Computed values

Crystal, Symmetry, Theory, Remark, Longitudinal acoustic velocity (polycrystalline average) [km/s], "Speed of sound (shear waves, polycrystal) [km/s]", Debye characteristic temperature from elastic data [K], expt.
Ge1 Mg2 P4 Sn1, I-4, PBEsol, -, 5.624, 2.951, 343.8, -
PdTe2, Pa-3, PET-OMAD-S (machine-learned potential), -, 3.582, 1.550, 181.2, "PdTe2 (CdI2-type 1T, P-3m1): Debye temperature 207 K (single crystal, calorimetric, specific heat)"
strontium zirconium aluminum oxide (Sr2ZrAlO6), Fm-3m, MACE-MPA-0 (machine-learned potential), -, 6.867, 3.702, 524.7, -
Cs3SO4F, P-43m, SevenNet-0 (machine-learned potential), -, 3.075, 1.624, 187.8, -
nickel sulfide (NiS), Fm-3m, PBEsol, -, 6.208, 3.017, 433.7, "NiS (P63/mmc): Debye temperature 373 K (calorimetric, low-temperature heat capacity)"
Ge1 Pb4 Sn3, P-43m, PET-OMat-S (machine-learned potential), -, 2.612, 1.298, 128.3, -
intermetallic HfTa3Nb2Au2, I4mm, PBEsol, -, 4.162, 1.914, 246.1, -
CsRb2K3TeS2Se3, P1, PBEsol, -, 2.783, 1.465, 147.0, -
O1 Pt2 S1, Fmmm, PBEsol, -, 4.169, 1.658, 225.3, -
Hf2 Mg3 Pd3 Ti1 Zr3, Cmm2, PBEsol, doubtful: it relaxed to a cell whose proportions differ from the given one's by over 8%, 4.426, 2.359, 293.9, -
Cd1 Mg2 Se1 Te2, Cmc21, PBEsol, -, 3.623, 1.689, 179.7, -
zirconium titanium nickel silicide (ZrTiNi4Si4), Cmmm, PBEsol, -, 6.836, 3.592, 507.9, -
Mg2ScWS3O3, P1, PBEsol, -, 5.631, 2.828, 378.2, -
Ba2 Ge1 O6 Zr1, Fm-3m, PET-OMAD-S (machine-learned potential), -, 6.572, 3.800, 532.8, -
cesium potassium iridium hydride (Cs2KIrH6), Fm-3m, MACE-MPA-0 (machine-learned potential), -, 2.926, 1.512, 194.4, -
strontium calcium silver phosphide (SrCaAgP), F-43m, PET-OMAD-S (machine-learned potential), -, 4.186, 2.380, 273.7, -